DFT results

| Formula | Space group | Case | Method | Remark | Result | lab value |
|---|---|---|---|---|---|---|
| RuPd4IrSi3 | Amm2 | - | r2SCAN meta-GGA | - | lowest zone-center optical phonon frequency (negative if imaginary) 65.85 cm-1 | - |
| TiAlV2Pd12 | I4/mmm | - | r2SCAN meta-GGA | doubtful: the average over energy may be far from the value at the Fermi level itself, and can even change the other way | spin polarization near the Fermi level 36.04 % | - |
| KBa2O6Cl | R-3m | - | DFT (PBEsol) | - | atomic volume 14 Å3/atom | - |
| MoCo3Si2 | P4/mmm | constrained to the MoRu3Si2 lattice | r2SCAN meta-GGA | - | transverse wave speed cT in a polycrystalline solid 2.649 km/s; θD from elastic constants 373.7 K | - |
| RuRhNiCu | Cmm2 | - | AM05 | - | N(E) within ~0.2 eV of EF 1.475 states/eV per atom; Fermi velocity averaged over the Fermi surface 2.547 10⁵ m/s | - |
| Pb5HgS6 | C2/m | biaxially strained by +0.8% in the (001) plane | r2SCAN meta-GGA | - | mh* (harmonic average over directions) 0.445 m_0; strain energy 0.708 meV/atom; mean in-plane stress (negative in compression) 0.576 GPa | - |
| RePd5 | Cmmm | biaxially strained by -1.2% in the (001) plane | PET-OMat-S (machine-learned potential) | - | strain energy 3.535 meV/atom; mean in-plane stress (negative in compression) -3.201 GPa | - |
| ordered CuGa0.5Al0.5O2 | P-3m1 | - | DFT (PBEsol) | - | cell length a 2.912 Å; lattice parameter c 11.37 Å; mass per unit volume 5.726 g/cm³; average nearest-neighbor distance ⟨dNN⟩ 1.875 Å | - |
| WTi3O8 | Immm | biaxially strained by -2.4% in the (001) plane | DFT (PBEsol) | doubtful | atomic volume 10 Å3/atom | - |
| CuNi3Au3In3 | P3m1 | - | SevenNet-l3i5 (machine-learned potential) | - | Voigt–Reuss–Hill shear modulus 22.91 GPa; isotropic Young's modulus in the Voigt–Reuss–Hill (VRH) scheme 63.94 GPa; single-crystal elastic constant C11 129.8 GPa; single-crystal elastic constant C12 95.75 GPa; single-crystal elastic constant C13 72.05 GPa; single-crystal elastic constant C33 183.0 GPa | - |
| LuC2 | C2/m | - | DFT (PBEsol) | - | atomic volume 12 Å3/atom | - |
| Hg3ZnSe4 | Amm2 | - | Stillinger-Weber (force field) | - | lowest zone-center optical phonon frequency (negative if imaginary) 47.99 cm-1 | - |
| C18H12IN3O3 | P-1 | - | HSE06+D3 | - | mass per unit volume 1.852 g/cm³; average nearest-neighbor distance ⟨dNN⟩ 1.205 Å; cell length a 5.579 Å; lattice constant b 7.908 Å; lattice parameter c 18.58 Å; mean distance between the I site and its first-shell neighbors 2.090 Å | - |
| Fe3PdPtNi7 | Pmmm | - | r2SCAN meta-GGA | - | bulk elastic modulus 211 GPa | - |
| TiAl3-type VPt3 | - | - | DFT-LDA | - | magnetization M 0.1 μB per atom | saturation moment per atom 0.025 μB (4.2 K, high-field magnetization to 150 kOe) |
| Cd3S2Te | P-3m1 | - | r2SCAN meta-GGA | - | atomic volume 23 Å3/atom | - |
| K5CoSeO2 | P4/mmm | - | MACE-MPA-0 (machine-learned potential) | - | lowest zone-center optical phonon frequency (negative if imaginary) 56.72 cm-1 | - |
| AgInTeS | I212121 | uniaxial ε_[100] = +2%, ε⊥ = 0 | HSE06@PBE | - | calculated smallest direct gap 1.032 eV | - |
| MgAg2MnO4 | P2/m | -1.5% biaxial strain in the (001) plane | HSE06 hybrid DFT | - | magnetization M 0.4 μB per atom | - |
| FePtPd3Ir3 | Pmm2 | uud state | DFT (PBEsol) | - | N(E) within ~0.4 eV of EF 1.146 states/eV per atom; spin polarization near the Fermi level 1.50 %; maximum site-projected spin moment 2.854 μB; energy relative to the FM-initialized state -34.64 meV per Fe atom | - |
| Rh5Ge | C2/m | at 6 GPa | r2SCAN meta-GGA | - | atomic volume 14 Å3/atom | - |
| In4Bi2SeS | I-4m2 | - | r2SCAN+D3(BJ) | - | ΔHf -0.3 eV per atom | - |
| ordered Hg0.2Zn0.8Se0.2Te0.8 | Cm | at 3 gigapascals | r2SCAN meta-GGA | - | mh* (harmonic average over directions) 0.393 m_0 | - |
| Nb2Fe2In | P4/mbm | - | r2SCAN meta-GGA | - | N(E) within ~0.2 eV of EF 0.761 states/eV per atom | - |